DFT results

| Crystal | Symmetry | Case | Functional | Remark | Result | observed |
|---|---|---|---|---|---|---|
| tin dioxide | Fd-3m, #227 | +4.5% shear strain between [110] and [001] | DFT (PBEsol) | - | calculated lowest direct bandgap 1.800 eV | unstrained SnO2 (P42/mnm): band gap = 3.5 eV (approximate) |
| Zr2Co2Sn | P4/mbm | +1.5% uniaxial strain along [001] | MACE-MPA-0 (machine-learned potential) | - | atomic volume 16.9 Å^3/atom | - |
| Ti-W compound Ti2W3 | R-3m, #166 | - | PET-OMAD-S (machine-learned potential) | - | atomic volume 15.6 Å^3/atom | - |
| Fe-Co-Rh compound Fe5CoRh2 | P4/mmm, #123 | - | vdW-DF2 | - | magnetic moment 2.16 Bohr magnetons per atom | - |
| In3B3As4Sb2 | P3m1, #156 | - | mTASK | - | calculated Eg 0.00 eV | - |
| Pt7Ni | Fm-3m | no spin | hybrid DFT (HSE06) | doubtful: it includes the strain energy of another functional's geometry | E − E(FM start) 909.9 meV per Ni atom | - |
| As3SeS2Cl3 | P1 | P1 order with 53% unlike pairs | PET-OMat-S (machine-learned potential) | doubtful: it includes the strain energy of another functional's geometry | ΔE relative to the R3 configuration -7.581 meV per atom | - |
| SrMgAuSi2 | I-4m2 | - | AM05 | without LO-TO splitting | highest phonon wavenumber at q = 0 (without LO–TO splitting) 422 1/cm | - |
| ordered In4.5Ga0.5Pb | P4/mmm, #123 | - | PET-OMat-S (machine-learned potential) | doubtful: it relaxed to a cell whose proportions differ from the given one's by over 8% | atomic volume 27.7 Å^3/atom | - |
| Hf4TiS5Se5 | P3m1 | - | rVV10 | - | atomic volume 23.7 Å^3/atom | - |
| cesium yttrium indium iodide Cs2YInI6 | P4/mmm, #123 | - | MACE-MPA-0 (machine-learned potential) | - | elastic tensor component C44 2.49 GPa; ν (Hill average) 0.261 | - |
| sodium molybdenum indium fluoride NaMoIn2F6 | I4/mmm, #139 | - | TPSSh | - | calculated Eg 1.97 eV | - |
| ZrIrSn | P-62m | - | r²SCAN+SOC | - | atomic volume 19.3 Å^3/atom | volume = 18.88 Å³/atom (diffraction) |
| manganese copper cobalt selenide Mn2CuCoSe4 | P-42m, #111 | - | DFT (PBEsol) | doubtful | atomic volume 21.1 Å^3/atom | - |
| magnesium pyrovanadate | P-1, #2 | +1% uniaxial strain along [010], other dimensions held | HISS | - | calculated lowest direct bandgap 5.426 eV; hole conductivity effective mass (directional harmonic mean) 3.204 mₑ; strain energy 0.548 meV per atom; tension-positive uniaxial stress 1.425 GPa | - |
| C2H6IN | Pbca, #61 | - | HSE06+D3 | - | density 2.243 g/cm³; ⟨dNN⟩ 1.227 angstrom; lattice constant a 5.938 angstrom; cell length b 11.71 angstrom; lattice parameter c 14.56 angstrom; average distance from the N site to its 2 nearest neighbors 1.456 angstrom | - |